First-principles data

crystal; space group; case; method; remark; result; experiment
Ni2Pt2Co3; I4/mmm, #139; -; EAM (force field); -; volume 11.9 Å³/atom; -
Na4SrSe2F2; P4/mmm; -; PBE+D3(BJ); -; "a 4.357 Å; c-axis lattice parameter 12.82 Å; theoretical density 2.562 g/cm³; mean nearest-neighbour distance 2.516 Å"; -
NbZr2N3; I4/mmm, #139; uniaxially strained by +1% along [001]; PBE; -; "a 3.199 Å; c-axis lattice parameter 13.80 Å; theoretical density 7.463 g/cm³; mean nearest-neighbour distance 2.240 Å; shortest Nb–neighbor distance in the first coordination shell 2.262 Å; distance from Nb to its farthest first-shell neighbor 2.320 Å"; -
HgTe; P6422; -; LDA; -; lowest zone-center optical phonon frequency (negative if imaginary) -33.13 cm-1; -
GeSi3O8; P3, #143; (0001)-plane biaxial strain: -1.2%; PET-OMAD-S (machine-learned potential); -; volume 16.0 Å³/atom; -
MoZrNb2Ta2N6; P-6, #174; keeping the Ta2Nb2VMoN6 lattice; LDA; -; mean density of states in a window of roughly ±0.4 eV centred on EF 0.121 states/eV per atom; -
Nb4CN3; Imm2, #44; uniaxially strained by +2.4% along [010]; PBEsol; -; "a 2.945 Å; b-axis length 11.66 Å; c-axis lattice parameter 5.099 Å; theoretical density 8.074 g/cm³; mean nearest-neighbour distance 2.235 Å; shortest C–neighbor distance in the first coordination shell 2.232 Å"; -
Ta2WCo9; R3m; -0.75% uniaxial strain along [11-20]; EAM (force field); -; "ΔE vs. the undeformed cell 0.259 meV/atom; uniaxial stress (tension positive) -1.032 GPa"; -
NbSiC2; P3m1; -; PET-OMat-S (machine-learned potential); -; "C44 21.43 GPa; Voigt-Reuss-Hill Poisson ratio ν_VRH 0.362"; -
CoLa2SiO6; P4/mmm, #123; -; vdW-DF; -; "mean density of states in a window of roughly ±0.2 eV centred on EF 0.215 states/eV per atom; spin polarization near the Fermi level -73.35 %"; -
PbCu2O2; C2/c, #15; (010)-plane biaxial strain: -1.5%; PBEsol; -; calculated band gap 0.54 eV; unstrained PbCu2O2 (C2/c): band gap 1.7 eV (powder, optical measurement)
h-BN; -; under an applied pressure of 3 GPa; LDA; -; volume 8.0 Å³/atom; BN (P63/mmc) at ambient pressure: volume 9.04 Å³/atom (diffraction)
NiAg2Al3; P4/mmm; -; PET-OMat-S (machine-learned potential); -; volume 15.1 Å³/atom; -
spinel Rh2CuSe4; -; (110)-plane biaxial strain: +1%; PBEsol; -; calculated band gap 0.00 eV; unstrained Rh2CuSe4 (spinel, Fd-3m): band gap 0 eV (a metal, no gap)
InB7N8; P-6m2, #187; -; PET-OMat-S (machine-learned potential); doubtful: it includes the strain energy of another functional's geometry; formation enthalpy 0.11 eV atom⁻¹; -
PbInPtCu; F-43m, #216; keeping the LiPtInPb lattice; SCAN; -; "mean density of states in a window of roughly ±0.2 eV centred on EF 0.543 states/eV per atom; average Fermi velocity 7.445 10⁵ m/s"; -